{"formula": "Cd3MgS4", "sg": "Amm2", "xc": "PBEsol", "remark": "without LO-TO splitting", "highest zone-center phonon frequency [cm⁻¹]": 328}
{"formula": "Fe3Ag3O4", "sg": "#166", "xc": "PET-OMat-S (machine-learned potential)", "remark": "not the ground state; without LO-TO splitting", "highest zone-center phonon frequency [cm⁻¹]": 624}
{"formula": "SrSnS3", "sg": "#167", "xc": "HSE06", "remark": "without LO-TO splitting", "highest zone-center phonon frequency [cm⁻¹]": 358}
{"formula": "SrCa2S3", "sg": "#164", "xc": "GAM", "remark": "without LO-TO splitting", "highest zone-center phonon frequency [cm⁻¹]": 300}
{"formula": "BeCu2SnTe4", "sg": "#82", "xc": "r²SCAN", "remark": "without LO-TO splitting", "highest zone-center phonon frequency [cm⁻¹]": 420}
{"formula": "TiPtS2Se2", "sg": "P-3m1", "case": "at 6 GPa", "xc": "HSE06+D3(BJ)", "remark": "without LO-TO splitting", "highest zone-center phonon frequency [cm⁻¹]": 382}
{"formula": "Ca6SeS5", "sg": "#189", "xc": "LDA", "remark": "without LO-TO splitting", "highest zone-center phonon frequency [cm⁻¹]": 319}
{"formula": "ZrNbRe2", "sg": "#123", "case": "under +2.25% shear between [100] and [001]", "xc": "HSE06", "remark": "without LO-TO splitting", "highest zone-center phonon frequency [cm⁻¹]": 293}
{"formula": "carbon (C)", "sg": "#227", "case": "under +1.12% shear between [001] and [110]", "xc": "AIREBO (force field)", "remark": "without LO-TO splitting", "highest zone-center phonon frequency [cm⁻¹]": 1651, "observed": "unstrained C (diamond, Fd-3m): highest zone-centre phonon 1332 cm⁻¹ (single crystal, T2g, Raman)"}
{"formula": "Ca6Se3TeS2", "sg": "C2/m", "xc": "PET-OMAD-S (machine-learned potential)", "remark": "without LO-TO splitting", "highest zone-center phonon frequency [cm⁻¹]": 254}
{"formula": "ZrPbO4", "sg": "I41md", "xc": "r²SCAN", "remark": "without LO-TO splitting", "highest zone-center phonon frequency [cm⁻¹]": 730}
{"formula": "W2IrCu", "sg": "#139", "xc": "MACE-MPA-0 (machine-learned potential)", "remark": "without LO-TO splitting", "highest zone-center phonon frequency [cm⁻¹]": 200}
{"formula": "Ba2ScLiO4", "sg": "P4/mmm", "xc": "r2SCAN+D3(BJ)-ATM", "remark": "without LO-TO splitting", "highest zone-center phonon frequency [cm⁻¹]": 835}
{"formula": "FeNi2Te4", "sg": "C2/m", "case": "at 10 GPa", "xc": "r²SCAN", "remark": "without LO-TO splitting", "highest zone-center phonon frequency [cm⁻¹]": 249}
{"formula": "solid hydrogen peroxide (HO)", "case": "(110) biaxial strain, ε = +2.4%", "xc": "PET-OMat-S+D3(BJ) (machine-learned potential)", "remark": "without LO-TO splitting", "highest zone-center phonon frequency [cm⁻¹]": 3168}
{"formula": "La4N2O3", "sg": "#12", "xc": "r²SCAN", "remark": "without LO-TO splitting", "highest zone-center phonon frequency [cm⁻¹]": 577}
{"formula": "In2Al2N3P", "sg": "Cm", "case": "+1% uniaxial strain along [001]", "xc": "r²SCAN", "remark": "without LO-TO splitting", "highest zone-center phonon frequency [cm⁻¹]": 683}
{"formula": "ScZrNi4Al2", "sg": "#187", "xc": "PET-OMat-S (machine-learned potential)", "remark": "without LO-TO splitting", "highest zone-center phonon frequency [cm⁻¹]": 350}
{"formula": "NbMo2Pt", "sg": "#40", "xc": "PBEsol", "remark": "without LO-TO splitting", "highest zone-center phonon frequency [cm⁻¹]": 295}
{"formula": "ruthenium dioxide (RuO2)", "sg": "#205", "xc": "PBEsol", "remark": "without LO-TO splitting", "highest zone-center phonon frequency [cm⁻¹]": 625, "observed": "RuO2 (rutile, P42/mnm): highest zone-centre phonon 715 cm⁻¹ (B2g, highest of Raman-active modes only, Raman scattering)"}
{"formula": "Hf4InSnN2", "sg": "#187", "xc": "PBEsol", "remark": "without LO-TO splitting", "highest zone-center phonon frequency [cm⁻¹]": 538}
{"formula": "Ba2LaSbO6", "sg": "#148", "xc": "r²SCAN", "remark": "without LO-TO splitting", "highest zone-center phonon frequency [cm⁻¹]": 721}
{"formula": "SrSiF", "sg": "#166", "xc": "r²SCAN", "remark": "without LO-TO splitting", "highest zone-center phonon frequency [cm⁻¹]": 410}
{"formula": "ScN", "sg": "R3m", "xc": "r²SCAN", "remark": "without LO-TO splitting", "highest zone-center phonon frequency [cm⁻¹]": 689, "observed": "ScN (Fm-3m): highest zone-centre phonon 340.7 cm⁻¹ (film, spectroscopic ellipsometry)"}